Q: What does HSE06+D3 give for a sheet of triclinic I2S2Zr (space group No. 2) (3-layer stack)?
A: The calculated band gap is 2.2 eV.

Task: estimate the r²SCAN+SOC result for a neutral hafnium vacancy (V_Hf) (site 1 of 2) in monoclinic C5Hf4Nb (space group No. 12) (30-atom host supercell, chemical potentials taken from the elemental phases) (remark: doubtful: it includes the strain energy of another functional's geometry).
Answer: formation energy 9.5 eV

Task: estimate the DFT-PBEsol result for a germanium-for-oxygen substitution (Ge_O) in ferroelectric LiO3Ta (site fraction 1/24).
Answer: substitution energy 9.1 eV

Q: What does DFT-r2SCAN give for an indium-for-copper substitution (In_Cu) (site 2 of 3) in γ-CuMoO4 (site fraction 1/6) (remark: doubtful: two programs disagree under PBEsol)?
A: The net spin moment of the cell is 4 μB.

Task: estimate the DFT-r2SCAN result for orthorhombic N3NbZr3(010) surface (space group No. 63) (9.0 Å slab).
Answer: surface energy 1.6 J/m2

Q: What does DFT-PBEsol give for neutral antimony on the phosphorus site (Sb_P) in orthorhombic Ga2In2PSb3 (space group No. 38) (32 atoms per supercell)?
A: The calculated gap between filled and empty levels is 0.000 eV.

Task: estimate the DFT-HSE06 result for tetragonal O4PbZr(110) surface (space group No. 109) (9.8 Å slab).
Answer: ionization potential 8.6 eV

Task: estimate the DFT-r2SCAN result for Hf substituting for V in Ag2VAsO6 (space group P-1) (1 in 4).
Answer: net spin moment of the cell 1 μB and largest spin moment on one atom 0.259 μB

In the lab, BF4K (Pnma) shows a volume of 13.97 Å³/atom (diffraction).
Q: What does DFT-r2SCAN give for avogadrite (BF4K)?
A: The volume is 13 Å³/atom.

Q: What does DFT-PBEsol give for a neutral magnesium vacancy (V_Mg) in rhombohedral Co3CrMg2S8 (space group No. 166) (28-atom host supercell, chemical potentials taken from the elemental phases) (remark: not the ground state)?
A: The formation energy is 3.0 eV.

Task: estimate the DFT-HSE06 result for monoclinic AlGaIn2S6(010) surface (space group No. 15) (7.8 Å slab).
Answer: mean distance to the nearest neighbour 2.329 Å, distance between the film's outermost nuclei 5.479 Å and shortest distance between two atoms 2.253 Å

Q: What does r²SCAN+D3(BJ)-ATM give for tetragonal AgPd2W(110) surface (space group No. 123) (5.9 Å slab)?
A: The density of states within about 0.2 eV of the Fermi level is 0.478 states/eV per atom.